Calculations on InGaTe2 [P-6m2] with PBE+D3 (remark: doubtful: the gap is so narrow that the bands may be crossed or inverted) yield a computed Eg (direct) of 0.086 eV.
Calculations on Pd2 Sn2 Ti1 Zr1 [P-4m2, tetragonal] (external pressure of 2 GPa) with HSE06 hybrid DFT yield a computed Eg (direct) of 0.782 eV.
When LaNbO4 (C2/c) is measured, the optical gap is 4.35 eV (from a fit that allows for excitons, at an unstated temperature, by diffuse reflectance, on a powder). With DFT (PBE), we obtain for scheelite LaNbO4 (external pressure of 9 GPa) a computed Eg (direct) of 4.284 eV.
As measured, CuI (F-43m) has a band gap of 2.95 eV (298 K). With DFT (PBEsol), we obtain for wurtzite CuI a computed Eg (direct) of 1.235 eV.
With HSE06@PBE, we obtain for Ge1 N2 O1 Si1 [P2_1, monoclinic] a computed Eg (direct) of 5.174 eV.
Calculations on a sheet of HgPSeS2 with HSE06@PBE yield a computed Eg (direct) of 2.662 eV.
With HSE06@PBE, we obtain for ordered Si0.5Ge0.5C7 [Imm2, orthorhombic] (under biaxial strain of +1.5% in the (100) plane) a computed Eg (direct) of 2.190 eV.
With DFT (PBEsol), we obtain for Al1 Ga1 In1 P3 [P3m1, trigonal] a computed Eg (direct) of 1.140 eV.
Calculations on ordered Cd0.5Zn0.5O [R3m, rhombohedral] (under biaxial strain of +2% in the (0001) plane) with PBE+D3(BJ) (remark: doubtful: the gap is so narrow that the bands may be crossed or inverted) yield a computed Eg (direct) of 0.048 eV.
Calculations on Zn2SSe [P3m1] (+4.5% biaxial strain in the (0001) plane) with HSE06@PBE yield a computed Eg (direct) of 2.353 eV.
Calculations on Hf1 Pt1 S4 [P2/m, monoclinic] with GW (G0W0@PBE) yield a computed Eg (direct) of 1.587 eV.
With r2SCAN meta-GGA, we obtain for Al1 Ga1 In1 N3 [Imm2, orthorhombic] (in the ScInAlN3 lattice) a computed Eg (direct) of 1.589 eV.